According to PBEsol, TiMoCN (P4/mmm) (in the unit cell of TiZrCN) (remark: without LO-TO splitting) has a highest-frequency Γ mode without LO–TO splitting of 477 cm-1.

According to PET-MAD-S 1.6 (machine-learned potential), BaLiSeF (P4/nmm) (remark: without LO-TO splitting) has a highest-frequency Γ mode without LO–TO splitting of 396 cm-1.

According to rigid-ion Morse (force field), BaAl2ZrO6 (R32) (remark: without LO-TO splitting) has a highest-frequency Γ mode without LO–TO splitting of 866 cm-1.

At the HSE06 level, Y3PdIn5 (P-62m) (remark: without LO-TO splitting) shows a highest-frequency Γ mode without LO–TO splitting of 170 cm-1.

At the SevenNet-l3i5 (machine-learned potential) level, Cu5PtNi2 (I4/mmm) (remark: without LO-TO splitting) shows a highest-frequency Γ mode without LO–TO splitting of 264 cm-1.

At the HSE06 level, Ta3MoCo2Cu2 (P4mm) (remark: without LO-TO splitting) shows a highest-frequency Γ mode without LO–TO splitting of 236 cm-1.

At the PBEsol level, TaNbWMo (F-43m) (remark: without LO-TO splitting) shows a highest-frequency Γ mode without LO–TO splitting of 244 cm-1.

At the PET-OMat-S (machine-learned potential) level, SrAuP (I-4m2) (remark: without LO-TO splitting) shows a highest-frequency Γ mode without LO–TO splitting of 313 cm-1.

According to MACE-MPA-0 (machine-learned potential), Sc2TiP3 (P-3m1) (remark: without LO-TO splitting) has a highest-frequency Γ mode without LO–TO splitting of 355 cm-1.

At the SevenNet-0 (machine-learned potential) level, TiIr2 (Cmcm) (remark: doubtful: it relaxed to a cell whose proportions differ from the given one's by over 8%; without LO-TO splitting) shows a highest-frequency Γ mode without LO–TO splitting of 217 cm-1.

According to HSE06+D3, carbon dioxide (CO2) (Pa-3) (under 4 GPa) (remark: without LO-TO splitting) has a highest-frequency Γ mode without LO–TO splitting of 2478 cm-1. When CO2 (alpha-CO2 (cubic), Pa-3) is measured, the highest zone-centre phonon is 2344 cm⁻¹ (film, 65 K, infrared transmission spectroscopy).

At the PET-OMat-S (machine-learned potential) level, La5P4Sb (Immm) (remark: without LO-TO splitting) shows a highest-frequency Γ mode without LO–TO splitting of 253 cm-1.

At the LDA level, ZrTl6 (Fm-3m) (remark: without LO-TO splitting) shows a highest-frequency Γ mode without LO–TO splitting of 136 cm-1.

At the MACE-MPA-0 (machine-learned potential) level, UNi2Al3 (P6/mmm) (remark: not the ground state; without LO-TO splitting) shows a highest-frequency Γ mode without LO–TO splitting of 478 cm-1.

At the SevenNet-l3i5 (machine-learned potential) level, SrLa2TaO6 (R-3) (remark: without LO-TO splitting) shows a highest-frequency Γ mode without LO–TO splitting of 578 cm-1.

At the EAM (force field) level, CoCu6 (C2/m) (remark: without LO-TO splitting) shows a highest-frequency Γ mode without LO–TO splitting of 282 cm-1.

According to PET-OMat-S (machine-learned potential), Cr2TaNb2N5 (P1) (remark: without LO-TO splitting) has a highest-frequency Γ mode without LO–TO splitting of 639 cm-1.

At the PET-OMat-S (machine-learned potential) level, a free-standing 2D crystal of SnMgSSe (under an in-plane biaxial strain of +1.5%) (remark: without LO-TO splitting) shows a highest-frequency Γ mode without LO–TO splitting of 396 cm-1.

At the SevenNet-l3i5 (machine-learned potential) level, Mn4GaPb3 (R3) (remark: without LO-TO splitting) shows a highest-frequency Γ mode without LO–TO splitting of 220 cm-1.

According to PET-OMAD-S (machine-learned potential), LiRhSe2 (P-3m1) (remark: without LO-TO splitting) has a highest-frequency Γ mode without LO–TO splitting of 307 cm-1.

At the PET-OMat-S (machine-learned potential) level, Ta4RuCo4Ni (P4/mmm) (remark: without LO-TO splitting) shows a highest-frequency Γ mode without LO–TO splitting of 208 cm-1.

According to MACE-MPA-0 (machine-learned potential), SrCaY2O8 (Cm) (remark: without LO-TO splitting) has a highest-frequency Γ mode without LO–TO splitting of 915 cm-1.

According to MACE-MPA-0 (machine-learned potential), CoPd2Ni3GeSi5 (Pmm2) (remark: without LO-TO splitting) has a highest-frequency Γ mode without LO–TO splitting of 346 cm-1.

At the LDA level, C16H22Br6F2N2Pb (P-1) (remark: without LO-TO splitting) shows a highest-frequency Γ mode without LO–TO splitting of 3105 cm-1.